Crystal & Space group & Case & experiment & Method & Result \\
\hline
CsSrI3 & Pm-3m & - & - & DFT-PBE & νH 0.298; longitudinal sound velocity vl (polycrystalline) 2.393 km s⁻¹; polycrystalline transverse sound velocity 1.283 km s⁻¹; Debye temperature from elastic wave velocities 112.8 K \\
full-Heusler TaRu2Al & - & on the lattice of MoRu2Al & - & DFT-PBEsol & νH 0.281; longitudinal sound velocity vl (polycrystalline) 6.455 km s⁻¹; polycrystalline transverse sound velocity 3.560 km s⁻¹; Debye temperature from elastic wave velocities 491.5 K \\
NaCl-type barium selenide & - & - & - & DFT-PBE & νH 0.250; longitudinal sound velocity vl (polycrystalline) 3.649 km s⁻¹; polycrystalline transverse sound velocity 2.107 km s⁻¹; Debye temperature from elastic wave velocities 208.7 K \\
GeHfO3 & No. 221 & - & - & DFT-PBEsol & νH 0.313; longitudinal sound velocity vl (polycrystalline) 6.238 km s⁻¹; polycrystalline transverse sound velocity 3.256 km s⁻¹; Debye temperature from elastic wave velocities 455.5 K \\
Li2AgPd & No. 225 & - & - & DFT (LDA) & νH 0.377 \\
Au2Bi & No. 227 & - & Debye temperature 153 K (cubic Laves phase, single crystal, calorimetric, low-temperature heat capacity) & DFT-PBEsol & νH 0.392; longitudinal sound velocity vl (polycrystalline) 3.178 km s⁻¹; polycrystalline transverse sound velocity 1.339 km s⁻¹; Debye temperature from elastic wave velocities 163.8 K \\
Cu3Au-type Pt3In & - & - & Debye temperature 272 K (Cu3Au type, calorimetric, extrapolated to 0 K) & DFT-r2SCAN & νH 0.354; longitudinal sound velocity vl (polycrystalline) 4.201 km s⁻¹; polycrystalline transverse sound velocity 1.996 km s⁻¹; Debye temperature from elastic wave velocities 264.1 K \\
ZrVMnOs & No. 216 & - & - & PET-OMat-S (machine-learned potential) & νH 0.333; longitudinal sound velocity vl (polycrystalline) 5.373 km s⁻¹; polycrystalline transverse sound velocity 2.691 km s⁻¹; Debye temperature from elastic wave velocities 365.1 K \\
rocksalt scandium nitride & No. 225 & - & Debye temperature 721 K & DFT-PBEsol & νH 0.188; longitudinal sound velocity vl (polycrystalline) 9.981 km s⁻¹; polycrystalline transverse sound velocity 6.190 km s⁻¹; Debye temperature from elastic wave velocities 908.6 K \\
cubic magnesium germanide & - & on the lattice of Mg2Si & unstrained Mg2Ge (Fm-3m): Debye temperature 488 K (calorimetric, specific heat) & DFT-r2SCAN & νH 0.165; longitudinal sound velocity vl (polycrystalline) 6.362 km s⁻¹; polycrystalline transverse sound velocity 4.031 km s⁻¹; Debye temperature from elastic wave velocities 477.6 K \\
RhCu & No. 51 & - & - & DFT-PBE & νH 0.353; longitudinal sound velocity vl (polycrystalline) 4.977 km s⁻¹; polycrystalline transverse sound velocity 2.372 km s⁻¹; Debye temperature from elastic wave velocities 335.4 K \\
BaCaSn2O6 & No. 225 & - & - & DFT-PBEsol & νH 0.248; longitudinal sound velocity vl (polycrystalline) 6.714 km s⁻¹; polycrystalline transverse sound velocity 3.886 km s⁻¹; Debye temperature from elastic wave velocities 538.0 K \\
Ca6SnBiN2 & Fm-3m & - & - & DFT-PBEsol & νH 0.198; longitudinal sound velocity vl (polycrystalline) 5.201 km s⁻¹; polycrystalline transverse sound velocity 3.192 km s⁻¹; Debye temperature from elastic wave velocities 370.6 K \\
Mg3ZnO4 & No. 221 & - & - & DFT-PBEsol & νH 0.228; longitudinal sound velocity vl (polycrystalline) 8.391 km s⁻¹; polycrystalline transverse sound velocity 4.981 km s⁻¹; Debye temperature from elastic wave velocities 776.5 K \\
cubic tungsten trioxide & - & - & WO3 (phase not stated): Debye temperature 380 K (1 to 55 K, calorimetric, heat capacity) & AM05 & νH 0.274; longitudinal sound velocity vl (polycrystalline) 7.760 km s⁻¹; polycrystalline transverse sound velocity 4.332 km s⁻¹; Debye temperature from elastic wave velocities 598.8 K \\
YZn & No. 221 & on the lattice of LaZn & YZn (Pm-3m): Debye temperature 307 K (from the elastic constants, on a single crystal) & DFT-PBEsol & νH 0.201; longitudinal sound velocity vl (polycrystalline) 3.770 km s⁻¹; polycrystalline transverse sound velocity 2.306 km s⁻¹; Debye temperature from elastic wave velocities 258.9 K \\
cubic perovskite SrNbO3 & No. 221 & - & - & DFT-PBE & νH 0.290; longitudinal sound velocity vl (polycrystalline) 7.105 km s⁻¹; polycrystalline transverse sound velocity 3.863 km s⁻¹; Debye temperature from elastic wave velocities 540.9 K \\
lithium barium fluoride & No. 221 & - & Poisson's ratio 0.244 (single crystal, 293 K, Hill average of single-crystal constants, ultrasonic pulse), longitudinal speed of sound 5.082 km/s (single crystal, 293 K, Hill average of single-crystal constants, ultrasonic pulse), transverse speed of sound 2.956 km/s (cubic, 293 K, Hill average of single-crystal elastic constants, ultrasonic pulse), Debye temperature 417.9 K (single crystal, 293 K, from elastic constants, from Hill average velocities, ultrasonic pulse) & DFT-PBEsol & νH 0.250; longitudinal sound velocity vl (polycrystalline) 5.151 km s⁻¹; polycrystalline transverse sound velocity 2.973 km s⁻¹; Debye temperature from elastic wave velocities 424.9 K \\
bcc barium & - & - & Poisson's ratio 0.28 (bcc, polycrystal, derived from measured elastic moduli) & WC & νH 0.221 \\
rubidium calcium fluoride & No. 221 & - & Poisson's ratio 0.27 (perovskite, 298 K, Hill average of measured single-crystal constants, ultrasonic pulse), longitudinal speed of sound 5.028 km/s (cubic perovskite, 298 K, isotropic Hill average of measured single-crystal elastic constants, ultrasonic pulse), transverse speed of sound 2.821 km/s (perovskite, 298 K, Hill average of measured single-crystal constants, ultrasonic pulse), Debye temperature 358.7 K (perovskite (cubic), 298 K, from elastic constants, from room-temperature elastic constants, Hill average, ultrasonic pulse) & DFT-PBEsol & νH 0.276; longitudinal sound velocity vl (polycrystalline) 5.138 km s⁻¹; polycrystalline transverse sound velocity 2.859 km s⁻¹; Debye temperature from elastic wave velocities 364.9 K \\
C15 NaAu2 & - & - & - & DFT-PBEsol & νH 0.336; longitudinal sound velocity vl (polycrystalline) 3.348 km s⁻¹; polycrystalline transverse sound velocity 1.663 km s⁻¹; Debye temperature from elastic wave velocities 205.6 K \\
rocksalt indium antimonide & - & - & InSb (sphalerite, F-43m): Poisson's ratio 0.27 & DFT-PBEsol & νH 0.387 \\
Sc3BBi & Pm-3m & - & - & DFT (LDA) & νH 0.187; longitudinal sound velocity vl (polycrystalline) 5.458 km s⁻¹; polycrystalline transverse sound velocity 3.386 km s⁻¹; Debye temperature from elastic wave velocities 415.6 K \\
zinc-blende GaN & F-43m & - & Knoop hardness 1830 kgf/mm² (zincblende); GaN (P63mc): Poisson's ratio 0.183 (298 K), longitudinal speed of sound 7.8 km/s (from the single-crystal elastic constants), transverse speed of sound 4.444 km/s (single crystal, average of measured single-crystal elastic constants), Debye temperature 592 K (calorimetric, T→0 limit from published cryogenic heat capacities) & DFT-PBE & νH 0.252; empirical-model Hv 15.22 GPa; longitudinal sound velocity vl (polycrystalline) 7.212 km s⁻¹; polycrystalline transverse sound velocity 4.152 km s⁻¹; Debye temperature from elastic wave velocities 601.5 K \\
magnesium & No. 225 & - & Mg (P63/mmc): Poisson's ratio 0.29 (polycrystal, 295 K), transverse speed of sound 3170 m/s, or 3.17 km/s; Mg (hcp, P63/mmc): longitudinal speed of sound 5700 m/s, or 5.7 km/s (293 K), Debye temperature 400 K & AM05 & νH 0.303; longitudinal sound velocity vl (polycrystalline) 5.836 km s⁻¹; polycrystalline transverse sound velocity 3.104 km s⁻¹; Debye temperature from elastic wave velocities 365.1 K \\
lutetium hafnate pyrochlore & - & - & - & DFT-PBEsol & νH 0.273; longitudinal sound velocity vl (polycrystalline) 5.624 km s⁻¹; polycrystalline transverse sound velocity 3.144 km s⁻¹; Debye temperature from elastic wave velocities 448.9 K \\
Ir3In & Pm-3m & - & - & AM05 & νH 0.344; longitudinal sound velocity vl (polycrystalline) 4.679 km s⁻¹; polycrystalline transverse sound velocity 2.283 km s⁻¹; Debye temperature from elastic wave velocities 308.4 K \\
PtCu3 & Pm-3m & - & - & PW91 & νH 0.359; longitudinal sound velocity vl (polycrystalline) 4.293 km s⁻¹; polycrystalline transverse sound velocity 2.012 km s⁻¹; Debye temperature from elastic wave velocities 287.2 K \\
scandium arsenide & No. 225 & on the lattice of ScP & - & DFT-PBE & νH 0.278; longitudinal sound velocity vl (polycrystalline) 6.263 km s⁻¹; polycrystalline transverse sound velocity 3.475 km s⁻¹; Debye temperature from elastic wave velocities 433.9 K \\
C15 CaPd2 & Fd-3m & - & - & DFT-PBE & νH 0.323; longitudinal sound velocity vl (polycrystalline) 4.452 km s⁻¹; polycrystalline transverse sound velocity 2.276 km s⁻¹; Debye temperature from elastic wave velocities 282.9 K \\
NiAg3 & No. 221 & - & - & DFT-PBE & νH 0.377; longitudinal sound velocity vl (polycrystalline) 3.896 km s⁻¹; polycrystalline transverse sound velocity 1.732 km s⁻¹; Debye temperature from elastic wave velocities 230.2 K \\
rocksalt lithium chloride & No. 225 & - & Poisson's ratio 0.245 (298 K), longitudinal speed of sound 5.17 km/s (rock salt, 300 K, Hill average of measured single-crystal constants, ultrasonic pulse), transverse speed of sound 3.058 km/s (NaCl structure, polycrystal, derived from elastic constants and density, VRH average), Debye temperature 422 K (calorimetric, limit T to 0 K) & revPBE & νH 0.241; longitudinal sound velocity vl (polycrystalline) 5.097 km s⁻¹; polycrystalline transverse sound velocity 2.976 km s⁻¹; Debye temperature from elastic wave velocities 375.2 K \\